Compound	Symmetry	System	Method	Remark	Result	expt.
AlB₃N₄	Imm2, no. 44	at 2 GPa	revPBE+D3(BJ)	-	calculated band-gap energy 2.07 eV	-
HfMnF₆	Fm3̄m, no. 225	-	PBEsol	doubtful: it includes the strain energy of another functional's geometry	E_form -3.17 eV per atom	-
VOTe	Pmn2₁, no. 31	-	PET-OMat-S (machine-learned potential)	doubtful: it relaxed to a cell whose proportions differ from the given one's by over 8%	mean atomic volume 21.8 Å³ per atom	-
PtSSe	-	nanosheet	MACE-MPA-0 (machine-learned potential)	-	in-plane ⟨Y_2D⟩ 59.66 N/m	-
NiTlCs₂F₆	Fm3̄m, no. 225	at 10 GPa	PBEsol	-	magnetic moment 0.10 μB per atom	-
B2 ZnY	-	-	PBEsol	-	DOS within ~0.2 eV of E_F 1.142 states/eV per atom; average Fermi velocity 2.914 10⁵ m/s; G_VRH 34.77 GPa; VRH Young's modulus 88.77 GPa; C11 95.75 GPa; C12 51.50 GPa	C11 99.7 GPa (single crystal, single-crystal measurement), C12 46.5 GPa (single crystal, single-crystal measurement)
WMnCd₂O₆	Fm3̄m, no. 225	-	PBE+U	-	magnetic moment 0.00 μB per atom	-
VNb	Cmmm, no. 65	sheared by +0.75% between the [100] and [001] axes	MACE-MPA-0 (machine-learned potential)	-	wavenumber of the lowest-lying optical phonon at the Brillouin zone centre (negative if imaginary) 166.0 cm⁻¹	-
ordered ZrBr₁.₅Cl₂.₅	P1, no. 1	(001)-plane biaxial strain: +1%	PBE+D3(BJ)	-	strain-induced change in total energy 0.294 meV atom⁻¹; mean biaxial stress (tension positive) 0.239 GPa	-
GaAlCO	P3m1	+3.6% uniaxial strain along [0001]	revPBE	without LO-TO splitting	highest-frequency Γ mode without LO–TO splitting 651 cm⁻¹	-
ZnFe₂LiAs₂	P4mm, no. 99	-	MACE-MPA-0 (machine-learned potential)	-	C44 27.78 GPa	-
V₅HfCN₅	P3m1, no. 156	-	RPBE	-	mean atomic volume 9.6 Å³ per atom	-
Sn₂Sb₂O₅	P3̄m1, no. 164	-	LDA	-	E_form -0.92 eV per atom	-
PbGeSTe	R3m, no. 160	-	PBEsol	-	calculated E_g^dir 0.414 eV	-
ordered Ba₀.₅Sr₀.₅TiO₃	Pm, no. 6	(100)-plane biaxial strain: +0.8%	MACE-MPA-0 (machine-learned potential)	-	mean atomic volume 13.0 Å³ per atom	-
ordered In₀.₂₅Ga₀.₇₅P₀.₅Sb₀.₅	R3m, no. 160	-	LDA	-	DOS within ~0.2 eV of E_F 0.035 states/eV per atom	-